Simulation summary

[LDA] Al₄Cu₃Ru (space group P4/mmm, tetragonal): N(E) within ~0.2 eV of EF = 0.362 states/eV per atom
[BLYP] In₂PdLaSi (space group I4mm, tetragonal): N(E) within ~0.2 eV of EF = 0.324 states/eV per atom
[rev-vdW-DF2] GeWS2Se2 (space group P-3m1): N(E) within ~0.2 eV of EF = 0.224 states/eV per atom
[rVV10] Pt₂Pd₃RuSi₃ (space group Amm2, orthorhombic): N(E) within ~0.2 eV of EF = 0.519 states/eV per atom
[TASK] Cr₃Ge (space group Fm3̄m, cubic), +1% equibiaxial strain in (111): N(E) within ~0.2 eV of EF = 0.722 states/eV per atom, ⟨vF⟩ = 3.024 10⁵ m/s, electron spin polarization in an energy window around EF = 25.97 %, largest atomic spin magnetic moment = 3.287 μB
[MGGAC] Zr2AuGa3 (space group R-3m): N(E) within ~0.2 eV of EF = 0.483 states/eV per atom
[r2SCAN] In₂B₂NAs₃ (space group Amm2, orthorhombic), 6 GPa (remark: doubtful): N(E) within ~0.2 eV of EF = 0.403 states/eV per atom
[HSE06] rock-salt ZnSe, 8 GPa: N(E) within ~0.2 eV of EF = 0.134 states/eV per atom
[r²SCAN+rVV10] ReW₂SSe₅ (space group Cm, monoclinic): N(E) within ~0.2 eV of EF = 0.431 states/eV per atom
[SCAN] NiPt₂Ta (space group I4̄m2, tetragonal): N(E) within ~0.2 eV of EF = 0.378 states/eV per atom, ⟨vF⟩ = 4.853 10⁵ m/s
[r2SCAN] Al₂Ta₅C₃ (space group R3̄m, rhombohedral): N(E) within ~0.2 eV of EF = 0.174 states/eV per atom
[r2SCAN] CoB (space group I4₁/amd, tetragonal), +1% equibiaxial strain in (001), other strain components zero: N(E) within ~0.2 eV of EF = 0.634 states/eV per atom, total energy per atom referenced to zero strain = 3.199 meV/atom, average in-plane stress (tensile positive) = 6.509 GPa
[LDA] GaPu (space group P4/mmm, tetragonal) (remark: not the ground state): N(E) within ~0.2 eV of EF = 1.915 states/eV per atom, ⟨vF⟩ = 2.113 10⁵ m/s, electron spin polarization in an energy window around EF = 54.89 %, largest atomic spin magnetic moment = 4.562 μB
[r²SCAN+rVV10] RuSrO₃ (space group I4/mcm, tetragonal), 3 GPa: N(E) within ~0.2 eV of EF = 0.239 states/eV per atom, electron spin polarization in an energy window around EF = -89.16 %, largest atomic spin magnetic moment = 1.423 μB [experiment: RuSrO3 (Pnma) at ambient pressure: ordered moment 1.4 μB (for Ru, neutron powder diffraction)]
[PBEsol] Ga₃Al₃Mg₂Fe (space group P6̄2m, hexagonal): N(E) within ~0.2 eV of EF = 0.543 states/eV per atom
[PBEsol] TiHfGe (space group P4/nmm, tetragonal), +3% equibiaxial strain in (110), other strain components zero: N(E) within ~0.2 eV of EF = 0.816 states/eV per atom, total energy per atom referenced to zero strain = 32.23 meV/atom, average in-plane stress (tensile positive) = 9.458 GPa
[WC] TiIrCoCu (space group F-43m): N(E) within ~0.2 eV of EF = 1.118 states/eV per atom, ⟨vF⟩ = 2.046 10⁵ m/s, electron spin polarization in an energy window around EF = -52.98 %, largest atomic spin magnetic moment = 0.651 μB
[PBEsol] Al₂CuCo (space group I4/mmm, tetragonal), uniaxial strain ∥ [110]: +2%, transverse dimensions constant: N(E) within ~0.2 eV of EF = 0.490 states/eV per atom, total energy per atom referenced to zero strain = 3.103 meV/atom, uniaxial stress (+ tensile, − compressive) = 4.041 GPa
[PBEsol] Mg6SnAl (space group P4/mmm), +1.5% biaxial strain in the (100) plane: N(E) within ~0.2 eV of EF = 0.426 states/eV per atom, total energy per atom referenced to zero strain = 2.736 meV/atom, average in-plane stress (tensile positive) = 1.096 GPa
[r2SCAN] Ru₃Ta (space group I4/mmm, tetragonal), same cell size and shape as TaAl₃: N(E) within ~0.2 eV of EF = 1.204 states/eV per atom, ⟨vF⟩ = 3.733 10⁵ m/s, Hill shear modulus = 100.8 GPa, Hill Young's modulus EH = 261.7 GPa, C11 = 332.1 GPa, C12 = 233.0 GPa
[HSE06] Cr₂NpGe₂ (space group I4/mmm, tetragonal): N(E) within ~0.2 eV of EF = 0.620 states/eV per atom, electron spin polarization in an energy window around EF = 64.24 %, largest atomic spin magnetic moment = 3.513 μB
[PBEsol+SOC] AlTe (space group Fm3̄m, cubic): N(E) within ~0.2 eV of EF = 0.429 states/eV per atom
[HSE06] Nb5WMo4 (space group P4/mmm): N(E) within ~0.2 eV of EF = 0.552 states/eV per atom, Hill shear modulus = 74.07 GPa, Hill Young's modulus EH = 201.5 GPa, C11 = 412.0 GPa, C12 = 160.0 GPa, C13 = 150.9 GPa
[sX-LDA] PdSrAs (space group P6̄m2, hexagonal) (remark: doubtful: the average over energy may be far from the value at the Fermi level itself, and can even change the other way): N(E) within ~0.2 eV of EF = 0.412 states/eV per atom